Computed values

According to DFT (LDA), monoclinic Sn5HgSe6(010) surface in C2/m (t_film = 6.3 Å) has a theoretical band gap of 0.00 eV. At the DFT (LDA) level, the (001) surface of Sc2N in I41/amd (4.7 Å film) shows a theoretical band gap of 0.00 eV. According to hybrid DFT (HSE06), D023 MgAg3 has a theoretical band gap of 0.00 eV. At the B3LYP level, monoclinic CdHg5S3Se3 in Cm (remark: doubtful: the run may have ended in a false, metastable or unconverged electronic or spin state) shows a theoretical band gap of 0.41 eV. According to DFT (r2SCAN), tetragonal K4AgCl5(100) surface in I4 (t_film = 9.5 Å) has a theoretical band gap of 3.63 eV. At the HSE12+SOC level, trigonal ordered GaP0.5Sb0.5(11-20) surface in P3m1 (t_film = 8.1 Å) shows a theoretical band gap of 1.76 eV. At the HISS level, orthorhombic La3Mn2N5(100) surface in Immm (t_film = 5.4 Å) (remark: not the ground state) shows a theoretical band gap of 0.00 eV. According to HSE06@PBE, orthorhombic KCNS(010) surface (t_film = 9.9 Å) has a theoretical band gap of 5.31 eV. According to GAM, orthorhombic ScTi3(001) surface in Pmmn (t_film = 15.7 Å) has a theoretical band gap of 0.00 eV. According to DFT-PBEsol, cubic CsCdCl3 in Pm-3m has a theoretical band gap of 1.66 eV. In experiments on CsCdCl3 (P63/mmc), the optical gap is 4.75 eV (optical absorption). According to BLYP, tetragonal YPdAs2(101) surface in P4/nmm (t_film = 11.1 Å) has a theoretical band gap of 0.00 eV. According to DFT (LDA), the (110) surface of MgCu2In in Fm-3m (6.6 Å film) has a theoretical band gap of 0.00 eV. According to DFT-PBEsol, rhombohedral Ba2Pt2Al(10-11) surface in R-3m (t_film = 15.0 Å) has a theoretical band gap of 0.00 eV. According to hybrid DFT (HSE06), a (010)-cut slab of VHf3NbC5 (≈9-Å-thick layer with the outermost Nb substituted by W, indices in the ordered crystal's lattice basis) has a theoretical band gap of 0.00 eV. According to DFT (LDA), monoclinic ordered CsPbI0.75Cl2.25 in Pm has a theoretical band gap of 2.39 eV. At the hybrid DFT (HSE06) level, Sc3RhGaAl2SnGe in Pm shows a theoretical band gap of 0.00 eV.